Calculated properties

| Compound | Space group | System | measured | Theory | Calculated band-gap energy [eV] |
|---|---|---|---|---|---|
| matlockite-type BaBrF | - | - | band gap = 8.3 eV (excitation spectrum threshold) | PBE0 | 6.80 |
| Se6Br3Cl | P1 | - | - | DFT-HSE06 | 1.61 |
| CdLi2P2Zn | No. 160 | - | - | DFT-HSE06 | 1.78 |
| Cl3NY2 | No. 11 | - | - | DFT-HSE06 | 4.19 |
| Ac2BaP2 | No. 139 | - | - | DFT-r2SCAN | 0.00 |
| BiF6Rb | No. 148 | - | - | DFT-HSE06 | 5.29 |
| O8TiZr3 | No. 121 | - | - | evGW0 | 5.89 |
| AsNa3 | No. 225 | - | - | DFT-HSE06 | 0.87 |
| BaO6Ra2U | No. 225 | - | - | DD-r2SCANH with spin-orbit coupling | 4.53 |
| AcBi2ClO4 | No. 123 | - | - | DFT-HSE06 | 2.06 |
| CaCs2Si4 | No. 11 | - | - | DFT-HSE06 | 2.02 |
| LiF·2H2O | No. 33 | - | - | evGW0 | 11.37 |
| Ca2PtSn | F-43m | - | - | DFT-PBE | 0.00 |
| Ba2Cu2O6Th | No. 139 | - | - | DFT-r2SCAN | 0.00 |
| Pb2OICl | Cmme | - | - | DFT-HSE06 | 2.64 |
| CrFFeO4 | No. 15 | - | - | r2SCAN+U | 2.30 |
| HfNH | F-43m | - | - | HSE06 with spin-orbit coupling | 3.03 |
| Fe2LiS4V | No. 111 | - | - | r2SCAN+rVV10 | 0.71 |
| AgAlCl4 | No. 82 | - | - | DD-r2SCANH with spin-orbit coupling | 7.10 |
| CoCrFeO4 | No. 74 | - | - | r2SCAN+U | 1.39 |
| C2CuRb | No. 131 | - | - | DFT-HSE06 | 3.24 |
| Cl3Cu2Rb | No. 63 | - | - | DFT-HSE06 | 3.55 |
| BiFeO6Sr2 | No. 14 | - | - | DFT-r2SCAN | 0.44 |
| BaNNa | No. 189 | - | - | DFT-HSE06 | 1.43 |
| KH2I2 | P-4m2 | start: HSE06 | - | GW (G0W0@HSE06) | 2.96 |
| matlockite (ClFPb) | No. 129 | - | optical gap = 4.59 eV (single crystal, transmission edge) | PBE0 | 5.23 |
| Ba4CdHgP4 | No. 8 | - | - | DD-RSH-CAM with spin-orbit coupling | 1.18 |
| Cl3Fe | No. 15 | - | - | r2SCAN+U+rVV10 | 1.98 |
| CsP2Tc2 | No. 139 | - | - | DFT-PBE | 0.00 |
| In2MgZr | No. 139 | - | - | DFT-r2SCAN | 0.00 |
| AcMnO3 | No. 221 | - | - | DFT-r2SCAN | 0.00 |
| OS2Sb2 | No. 62 | - | - | DFT-HSE06 | 2.42 |